DFT results

InGa$_2$PSb$_2$ (1 0 0) surface in I$\bar{4}$m2, 6.4-Å-thick slab / PBEsol+D3(BJ) (remark: doubtful: it includes the strain energy of another functional's geometry) / surface energy: 0.82 J/m2
ordered GaTe$_{0.5}$Se$_{0.5}$ in P$\bar{3}$m1, nanosheet, 1-layer / PBE+D3 / calculated smallest direct gap: 1.428 eV; vs expt.: GaTe0.5Se0.5 (alloy, monoclinic, C2/m): band gap 1.8 eV (nanostructure, photoluminescence)
CsCl-type SiRu (1 1 0) surface, 8.2-Å-thick slab / PBEsol / density of states within about 0.2 eV of the Fermi level: 0.439 states/eV per atom
PdNiSi$_2$ (0 1 0) surface in Pmc2$_1$, 11.7-Å-thick slab / PET-OMat-S (machine-learned potential) / surface energy: 1.52 J/m2
Al4AsSb3 in Cm, (010) surface, 6.4 Å film / PBEsol / mean distance to the nearest neighbour: 2.562 Å / distance between the film's outermost nuclei: 4.926 Å / shortest distance between two atoms: 2.437 Å
ordered InP$_{0.5}$As$_{0.5}$ (1 1 0) surface in I$\bar{4}$2d, 4.3-Å-thick slab / r2SCAN / calculated band gap: 2.00 eV
CsAuO (1 0 0) surface in Cmcm, 8.7-Å-thick slab / HSE06@PBE / calculated band gap: 2.12 eV
RhGe in Pnma, (001) surface, 6.5 Å film / r2SCAN+SOC / density of states within about 0.2 eV of the Fermi level: 0.331 states/eV per atom
Ni$_2$Cu$_3$Al$_5$ (0 1 0) surface in Cm, 6.0-Å-thick slab / r2SCAN / work function: 4.77 eV
Ga2AlAs3 in P3m1, (11-20) surface, 6.1 Å film / PBE / surface energy: 0.65 J/m2
cerussite (PbCO3) in Pnma, (010) surface, 10.5 Å film / SCAN / ionization energy: 7.14 eV
zinc-blende GaP in F$\bar{4}$3m, neutral phosphorus vacancy defect, 32-atom host supercell, Ga-rich regime / AM05 (remark: doubtful: it includes the strain energy of another functional's geometry) / formation energy: 2.79 eV
Ga4Te3SSe2 in P1 / PBEsol / calculated band gap: 0.99 eV
TaVN2 in Imm2, (100) surface, 4.3 Å film / PBE / density of states within about 0.2 eV of the Fermi level: 1.089 states/eV per atom
Hf$_2$Nb$_3$CN$_4$ in Cm / PET-OMat-S (machine-learned potential) / volume: 11.5 Å³/atom
Ga$_2$AlAs$_2$Sb (11$\bar{2}$0) surface in P3m1, 4.2-Å-thick slab / PBE+D3(BJ) (remark: doubtful: it includes the strain energy of another functional's geometry) / surface energy: 0.63 J/m2